First-principles data

[MS2] NiSn2 [Fm-3m] (remark: doubtful): average electron speed at the Fermi level = 8.555 10⁵ m/s
[DFT (r2SCAN)] Hg3SSe2 [P3m1], ε_[11-20] = -2.4%, uniaxial: E_strain = 1.854 meV per atom, uniaxial stress σ (positive in tension) = -0.904 GPa
[DFT (r2SCAN)] Ba2SrTiSn2O9 [P-3m1]: maximum phonon frequency at Γ (simulation cell) = 781.5 cm⁻¹
[hybrid DFT (HSE06)] LiSH (lithium bisulfide) [Ama2]: mean atomic volume = 15.8 Å3/atom [measured: volume = 15.90 Å³/atom (diffraction)]